Task: estimate the OFR2 result for a carbon-on-nitrogen substitution in uranium nitride chloride in P4/nmm (1 out of 8) (remark: doubtful).
Answer: density of states N(E) averaged over approximately EF ± 0.4 eV 0.970 states/eV per atom and DOS spin polarization near EF 96.22 %

Task: estimate the r²SCAN result for InSbO3 in R-3 (remark: doubtful).
Answer: average electron effective mass 1.33 m_0

Task: estimate the DFT-LDA result for a hafnium-on-vanadium substitution in Ta2VRu5 in Pbam (1 out of 4) (remark: doubtful: it includes the strain energy of another functional's geometry).
Answer: substitutional energy -0.28 eV

Q: What does GGA-PBEsol give for S substituting for Br in Cs2HfBrI5 in I4mm (1 in 4)?
A: The substitutional energy is 2.20 eV.

Q: What does GGA-PBEsol give for MnIr2Al4 in R-3m?
A: The bulk modulus is 170 GPa.

Q: What does r²SCAN give for a silicon-on-gallium substitution in a sheet of Mn2Ga2Se5 (Si doping level: 25%) (remark: not the ground state; doubtful)?
A: The work function is 3.85 eV.

Task: estimate the GGA-PBEsol result for Cd3SnTe4 in Pm-3m.
Answer: bulk modulus 55 GPa

Q: What does GGA-PBEsol give for a (10-10) film of GdPt2In (about 8 Å thick)?
A: The work function is 3.89 eV.

Q: What does r²SCAN give for a (100)-oriented dicopper tin trisulfide surface in Cmc2_1 (11.4 Å thin film)?
A: The avg. NN distance rNN is 2.270 Å, the film thickness (nucleus to nucleus) is 9.854 Å and the minimum interatomic distance is 2.212 Å.

Task: estimate the GGA-PBEsol result for the (010) surface of HNiOCl in R3m (4.9 Å film) (remark: doubtful: the result may have an error that comes from the set-up or the analysis).
Answer: largest single-site spin moment (m_max) 1.551 Bohr magnetons

Task: estimate the HSE12 result for a (001)-oriented α-gadolinium(III) sulfide surface (15.1 Å thin film).
Answer: VBM depth below vacuum 5.05 eV

Q: What does GGA-PBEsol give for Lu2ZnO4 in C2/m?
A: The unit-cell parameter a is 13.13 Å, the unit-cell parameter b is 3.438 Å and the lattice constant c is 9.594 Å.

Q: What does r²SCAN give for a (010)-oriented Cs2CaClI3 surface in Immm (15.1 Å thin film)?
A: The γ_surf is 0.15 J m-2.

Q: What does SCAN give for Cu3InTiSe4 in P-43m?
A: The computed band-gap energy is 1.43 eV.

Task: estimate the mBJ result for Rb2BaCd2SeS3 in Cm.
Answer: computed band-gap energy 3.02 eV

Q: What does MS1 give for the (11-20) surface of Pb2CdSeTe2 in P3m1 (4.4 Å film)?
A: The electron affinity χ is 3.77 eV.

Task: estimate the r²SCAN result for Cu substituting for Hg in CsLiHgSe2 in Cmme (1 in 6).
Answer: net spin magnetisation per cell 1 Bohr magnetons and largest single-site spin moment (m_max) 0.241 Bohr magnetons

Task: estimate the GGA-PBEsol result for AgAu3Sn in C2/c.
Answer: unit-cell parameter a 5.047 Å, unit-cell parameter b 14.77 Å and lattice constant c 5.085 Å

Q: What does HSE12s give for a (010)-oriented TiTaO4 surface in P2_1/c (9.4 Å thin film)?
A: The VBM depth below vacuum is 6.37 eV.

Measurements on CaWO4 (I41/a) find a formation enthalpy of -1645 kJ/mol (298 K, Barin's thermochemical tables).
Task: estimate the r²SCAN result for calcium tungsten oxide in I4_1/amd.
Answer: formation energy -2.82 eV/atom

Task: estimate the HSE result for a neutral missing tantalum atom (next to 8 Mo) in TaMo in P4mm (simulation box of 24 atoms).
Answer: density of states N(E) averaged over approximately EF ± 0.4 eV 0.668 states/eV per atom

Experimentally, Hf (P63/mmc) has a volume of 22.38 Å³/atom (diffraction).
Q: What does r²SCAN give for hcp hafnium metal in P6_3/mmc?
A: The volume per atom is 22.2 A^3/atom.

Q: What does HISS give for Nb3Ag2 in I4/mmm?
A: The computed band-gap energy is 0.00 eV.

Task: estimate the GGA-PBEsol result for the (010) surface of Ca3Ag2Ge4 in C2/m (8.7 Å film).
Answer: avg. NN distance rNN 2.678 Å, film thickness (nucleus to nucleus) 6.692 Å and minimum interatomic distance 2.479 Å

Task: estimate the HSE12s result for a neutral germanium interstitial in La6Ge2AsTe3 in P-1 (simulation box of 36 atoms).
Answer: density of states N(E) averaged over approximately EF ± 0.4 eV 0.252 states/eV per atom

Task: estimate the HSE06+BSE result for SrGaF5 in C2/c.
Answer: binding energy of the first direct exciton 2.092 eV, EX (lowest bright state) 6.462 eV and n(589 nm) with excitonic effects 1.474

Q: What does HSE give for a neutral Be vacancy (10-fold site) in Be12Nb in I4/mmm (52-atom cell, Nb-rich) (remark: doubtful: it includes the strain energy of another functional's geometry)?
A: The formation energy is 1.75 eV.

Task: estimate the DFT-LDA result for neutral antisite sulfur on the tin sublattice in a sheet of ZrSnS4 (simulation box of 36 atoms).
Answer: computed largest spacing between adjacent energy levels near the Fermi level 0.987 eV and computed gap between the highest occupied and lowest unoccupied levels 0.987 eV

Q: What does HISS+SOC give for a (010)-oriented wolframite-type gallium orthoniobate surface (5.6 Å thin film) (remark: doubtful: the cells may differ in a second way, such as a distortion that only some of them made, so their differences needn't come from the stated change)?
A: The computed band-gap energy is 6.17 eV.

Task: estimate the rev-vdW-DF2 result for a (010)-oriented IrGaAl4 surface in I4_1/amd (10.5 Å thin film) (remark: doubtful: it includes the strain energy of another functional's geometry).
Answer: γ_surf 1.45 J m-2

Q: What does r²SCAN give for Fe5Ni6Ge in Immm?
A: The magnetic moment per atom is 1.50 μB/atom.

Task: estimate the HSE06+D3(BJ) result for ZrPt2Se4Te2 in Cm.
Answer: computed band-gap energy 0.40 eV